First-principles data

* Sr2VN3 [C2/c]: DFT (PBEsol) calculated widest gap near the Fermi level 1.623 eV, calculated gap between filled and empty levels 1.623 eV
* minium (Pb3O4): HSE06 hybrid DFT calculated widest gap near the Fermi level 2.094 eV, calculated gap between filled and empty levels 2.094 eV [experiment: band gap = 2.1 eV (n-type)]
* Fr2CoF6 (francium cobalt fluoride) [Fm-3m, cubic], Cs(Fr), x_Cs = 12.5%: TPSSh (remark: doubtful: the run may have ended in a false, metastable or unconverged electronic or spin state) calculated widest gap near the Fermi level 2.053 eV, calculated gap between filled and empty levels 2.053 eV, net spin moment of the cell 4 μB, largest spin moment on one atom 0.991 μB
* Sr5LuO12 (strontium lutetium oxide) [Pm, monoclinic], widely separated impurity pair: HISS calculated widest gap near the Fermi level 5.096 eV, calculated gap between filled and empty levels 5.096 eV
* NiSO4 [Cmcm, orthorhombic], S(i)^{0}, periodic cell with 48 atoms: TASK (remark: not the ground state) calculated widest gap near the Fermi level 1.321 eV, calculated gap between filled and empty levels 1.321 eV
* TlGe3SbTe5 [Cm, monoclinic], Se(Te) (site 3 of 5), 1 in every 15 substituted: LC-ωPBE calculated widest gap near the Fermi level 4.105 eV, calculated gap between filled and empty levels 4.105 eV
* Ca3V2O8 [C2/m], Nb substituting for V, 1 in 8: HISS calculated widest gap near the Fermi level 6.038 eV, calculated gap between filled and empty levels 6.038 eV [experiment: undoped Ca3V2O8 (R3c): band gap = 3.55 eV (powder, UV-vis diffuse reflectance)]
* SrO4Cl2, v(O)^{0} in a sheet, periodic cell with 28 atoms: HSE03 calculated widest gap near the Fermi level 4.265 eV, calculated gap between filled and empty levels 4.265 eV
* PtS2O8 [C2/m, monoclinic]: r2SCAN+rVV10 calculated widest gap near the Fermi level 2.244 eV, calculated gap between filled and empty levels 2.244 eV
* ordered Ge4RuAs0.5P3.5 [P1, triclinic], pair in the close arrangement: HISS calculated widest gap near the Fermi level 2.335 eV, calculated gap between filled and empty levels 2.335 eV
* BaGeOsO6 [P312, trigonal], Cu(i)^{0}, periodic cell with 27 atoms: PBE0 calculated widest gap near the Fermi level 1.225 eV, calculated gap between filled and empty levels 1.225 eV, net spin moment of the cell 3 μB
* ZnTeMoO6 [P21212]: TASK calculated widest gap near the Fermi level 3.663 eV, calculated gap between filled and empty levels 3.663 eV
* Ba2In2O5 [C2/c], neutral In vacancy, 36-atom cell: r2SCANh calculated widest gap near the Fermi level 1.376 eV, calculated gap between filled and empty levels 1.376 eV, net spin moment of the cell 3 μB, largest spin moment on one atom 0.763 μB [experiment: Ba2In2O5 (Ima2): optical gap = 2.94 eV (at an unstated temperature, by diffuse reflectance spectroscopy, on a polycrystal)]
* CaCr2O6 (calcium chromium oxide) [C2/m, monoclinic], Y(Ca), 1 in every 4 substituted: r2SCAN meta-GGA calculated widest gap near the Fermi level 0.242 eV, calculated gap between filled and empty levels 0.000 eV
* Pb3SSe2 [P-1]: MVS calculated widest gap near the Fermi level 0.646 eV, calculated gap between filled and empty levels 0.646 eV
* CsFeMo2O8 (cesium iron molybdenum oxide) [P-3, trigonal], Cu(i)^{0}, periodic cell with 36 atoms: DD-RSH-CAM (remark: not the ground state) calculated widest gap near the Fermi level 2.699 eV, calculated gap between filled and empty levels 2.631 eV, net spin moment of the cell 14 μB, largest spin moment on one atom 4.428 μB
* Ta2W2O11 (tantalum tungsten oxide) [R-3m, rhombohedral], Zr(Ta), 1 in every 4 substituted: HSE06+D3(BJ) calculated widest gap near the Fermi level 3.838 eV, calculated gap between filled and empty levels 0.000 eV, net spin moment of the cell 1 μB, largest spin moment on one atom 0.322 μB
* Ba2CaUO6 [P21/c], neutral Ba-on-U antisite, 40-atom cell: HSE06 hybrid DFT calculated widest gap near the Fermi level 1.419 eV, calculated gap between filled and empty levels 0.786 eV, net spin moment of the cell 4 μB, largest spin moment on one atom 0.583 μB
* GeSe2 [C2/m, monoclinic], I(Se), 1 in every 24 substituted: TM (remark: doubtful: the moment doesn't fit the electron count, so bands are partly filled on this k-mesh) calculated widest gap near the Fermi level 0.841 eV, calculated gap between filled and empty levels 0.000 eV [experiment: undoped GeSe2 (P21/c): band gap = 2.74 eV (at an unstated temperature)]
* wurtzite MgTe [P63mc], In substituting for Mg, 1 in 18: B3LYP calculated widest gap near the Fermi level 1.661 eV, calculated gap between filled and empty levels 0.800 eV, net spin moment of the cell 1 μB, largest spin moment on one atom 0.239 μB [experiment: undoped MgTe (β, wurtzite, P63mc): band gap = 3.49 eV (direct)]
* ordered Ge0.125Si0.875 [Pmn21, orthorhombic]: r2SCAN0 calculated widest gap near the Fermi level 1.876 eV, calculated gap between filled and empty levels 1.876 eV
* ordered K0.5Na0.5SnCl3 [R3, rhombohedral], v(Cl)^{0} (site 2 of 2), periodic cell with 40 atoms: HSE06 hybrid DFT calculated widest gap near the Fermi level 2.092 eV, calculated gap between filled and empty levels 0.000 eV
* CrIn2SbO8 [Cmmm, orthorhombic], Cl(O) (next to 1 Cr), 1 in every 16 substituted: HSE06 hybrid DFT (remark: doubtful: the cells may differ in a second way, such as a distortion that only some of them made, so their differences needn't come from the stated change) calculated widest gap near the Fermi level 2.095 eV, calculated gap between filled and empty levels 2.095 eV
* GaBAs2 [P3m1], Si substituting for As (site 3 of 6), 1 in 24: r2SCAN meta-GGA (remark: doubtful) calculated widest gap near the Fermi level 0.481 eV
* Mg3MoN4 [C2/m], neutral Mg vacancy (site 2 of 2), 48-atom cell: HSE06 hybrid DFT calculated widest gap near the Fermi level 2.093 eV, calculated gap between filled and empty levels 0.263 eV, net spin moment of the cell 2 μB, largest spin moment on one atom 0.476 μB
* ilmenite-type ZnSiO3 [R-3, rhombohedral], Ni(Si), 1 in every 14 substituted: HSEsol (remark: doubtful) calculated widest gap near the Fermi level 3.412 eV
* AgCu2PS4 [Pmn21, orthorhombic], Ti(P), 1 in every 4 substituted: r2SCAN+D3(BJ) calculated widest gap near the Fermi level 1.478 eV, calculated gap between filled and empty levels 0.000 eV
* Hg3Zn12S3As2Se10 [Cm, monoclinic], pair in the close arrangement: r2SCAN meta-GGA calculated widest gap near the Fermi level 0.456 eV, calculated gap between filled and empty levels 0.000 eV
* delafossite AgAlO2 [R-3m, rhombohedral], Ga(Al), 1 in every 7 substituted: HSE06 hybrid DFT calculated widest gap near the Fermi level 2.707 eV, calculated gap between filled and empty levels 2.707 eV [experiment: undoped AgAlO2 (3-layer polytype, R-3m): band gap = 3.2 eV (powder, diffuse reflectance)]
* wurtzite-stannite MgCu2SiS4, Mn(Cu), 1 in every 8 substituted: r2SCAN+rVV10 calculated widest gap near the Fermi level 1.525 eV, calculated gap between filled and empty levels 0.320 eV [experiment: undoped MgCu2SiS4 (orthorhombic, Pmn21): band gap = 3.2 eV]
* HgGa2S2Se2 [C2]: HSEsol calculated widest gap near the Fermi level 2.047 eV, calculated gap between filled and empty levels 2.047 eV
* NaC4N3 [P-1], P substituting for N (site 1 of 3), 1 in 18: HSEsol calculated widest gap near the Fermi level 3.561 eV, calculated gap between filled and empty levels 3.561 eV